Calculated properties

FeLi$_{3}$Mn$_{2}$O$_{6}$ [C2/m, no. 12]
functional: r2SCAN
magnetic moment per atom: 0.00 μB per atom

YCr2B6 [Immm]
functional: r2SCAN
volume: 9.1 A^3/atom

PbSeSnTe [P4/mmm, no. 123], under biaxial strain of -3% in the (001) plane
functional: PBEsol
out-of-plane strain normal to (001): 0.285 %

As$_{5}$LaY$_{4}$ [R$\bar{3}$m, no. 166]
functional: SevenNet-0 (machine-learned potential)
volume: 25.8 A^3/atom

HfTi3O8 [P2/m], +1.2% biaxial strain in the (001) plane
functional: PBE
maximum first-shell Ti–neighbour separation r$_{max}$: 2.005 Å
out-of-plane strain normal to (001): -1.431 %

tetragonal lead(II) titanate [P4mm, no. 99]
functional: PBEsol
static relative permittivity: 77.5
measured: static permittivity 200 (ceramic, approximate)

naquite (iron monosilicide)
functional: PBE
shear modulus (VRH average): 139.1 GPa
VRH-averaged elastic modulus E: 344.6 GPa
elastic tensor component C$_{11}$: 382.1 GPa
elastic tensor component C$_{12}$: 138.3 GPa
elastic tensor component C$_{44}$: 151.9 GPa
measured: shear modulus 116.5 GPa (ultrasonic interferometry with synchrotron X-rays), Young's modulus 312 GPa (polycrystal, 273 K, flexural resonance), C11 346.3 GPa (single crystal, 6.5 K, ultrasonic pulse-echo), C12 112.9 GPa (single crystal, 292.8 K, ultrasonic pulse-echo), C44 125.2 GPa (single crystal, 300 K)

F$_{6}$KRbRh [F$\bar{4}$3m, no. 216], +0.75% axial strain in the [001] direction
functional: PBEsol
electronic DOS in a window of about ±0.2 eV centered on the Fermi energy: 0.801 states/eV per atom
electron spin polarization in an energy window around E$_{F}$: -99.39 %
largest local magnetic moment (spin contribution): 0.685 μ_B

Sr2TiZrO6 [P4/mmm]
functional: PBEsol
CBM effective mass: 0.59 m_e

Cs2HgS2 [Pbam]
functional: PBEsol
volume: 36.2 A^3/atom

scheelite-type silver pertechnetate, +3% axial strain in the [001] direction
functional: PBEsol
CBM effective mass: 1.00 m_e

platinum monogermanide [F$\bar{4}$3m, no. 216]
functional: revPBE
electronic DOS in a window of about ±0.2 eV centered on the Fermi energy: 0.438 states/eV per atom
average v$_{F}$: 9.169 10⁵ m/s